First-principles data

[TM] HfNiGe (P63mc), (10-10) surface, 10.6 Å film (remark: doubtful: it includes the strain energy of another functional's geometry): surface energy = 2.65 J/m2
[HSE06] Cu3 Ge1 Mg2 (#194), Ni atom occupying a Cu lattice site (NiCu), on 1 of 18 sublattice sites (remark: doubtful: it includes the strain energy of another functional's geometry): substitution energy = -0.32 eV
[HSE06] Ag4 Au1 In1 (#65), (010) face, 12.5 Å thick layer: theoretical band gap = 0.00 eV
[PET-OMat-S (machine-learned potential)] Mg15 Sc1 (#187), Zn atom occupying a Mg lattice site (ZnMg) (site 3 of 5), on 1 of 45 sublattice sites: substitution energy = -0.16 eV
[HSE06] Al1 Mg1 N1 O1 (#29), Ga atom occupying an Al lattice site (GaAl), 6.25% Ga doping: lattice constant a = 5.528 Å, lattice constant b = 6.357 Å, lattice constant c = 5.065 Å, mean distance from the doped site to its 4 nearest neighbours = 1.925 Å, change in volume per atom = 0.321 %
[EAM (force field)] Ag3 Au1 Ta8 (#1) (remark: doubtful: it relaxed to a cell whose proportions differ from the given one's by over 8%): shear modulus (Hill average) = 50.48 GPa, Young's modulus (Hill average) = 136.6 GPa, highest zone-centre vibration of the computed cell = 170.3 cm⁻¹, energy of mixing from Ta2Au and Ta2Ag in the C2/m structure = -4.591 meV/atom, Poisson's ratio (Hill average) = 0.353, longitudinal speed of sound in a polycrystal = 3.861 km/s
[r2SCAN+rVV10] Ga3 Ni1 Sr1 (#107), (100) face, 8.5 Å thick layer: density of states within about 0.2 eV of the Fermi level = 0.584 states/eV per atom
[HSE06] Sn1 Te4 Zr1 (#74), (110) face, 11.2 Å thick layer: theoretical smallest direct gap = 0.520 eV
[vdW-DF-cx] B2 P1 Sb1 (#160) (remark: doubtful: it includes the strain energy of another functional's geometry): formation energy = 0.11 eV/atom
[PBEsol] Li1 O1 Rb1 (#62): lattice constant a = 6.470 Å, lattice constant b = 3.491 Å, lattice constant c = 8.839 Å, density = 3.607 g/cm³, mean distance to the nearest neighbour = 2.201 Å, shortest distance between two atoms = 1.877 Å [measured: a = 6.568, b = 3.518, c = 8.888 Å (diffraction, on the paper's own axes)]
[PET-MAD-S 1.6 (machine-learned potential)] Al1 Au2 Y3 (#123): elastic constant C44 = 36.30 GPa, Poisson's ratio (Hill average) = 0.313, longitudinal speed of sound in a polycrystal = 3.843 km/s, transverse speed of sound in a polycrystal = 2.006 km/s, elastic Debye temperature = 234.1 K
[LDA] Pt3S2Se2Te2 (P3m1): density of states within about 0.4 eV of the Fermi level = 0.336 states/eV per atom